vdW-DF2 gives Ag₂O (R3̄m) ((0001) biaxial strain, ε = +1.2%) an average volume per atom of 16.9 Å3/atom. In the lab, unstrained Ag2O (Pn-3m) shows a volume of 17.50 Å³/atom (diffraction).
DFT-PBEsol predicts that Zr2Rh (I4/mmm) has an average volume per atom of 18.7 Å3/atom.
optPBE-vdW gives Na₂RuBr₆ (R3̄) an average volume per atom of 28.7 Å3/atom.
PET-OMat-S (machine-learned potential) gives A-type La₂O₃ ((112̄0) biaxial strain, ε = -1%) an average volume per atom of 16.4 Å3/atom. In experiments on unstrained La2O3 (Ia-3), the volume is 18.62 Å³/atom (diffraction).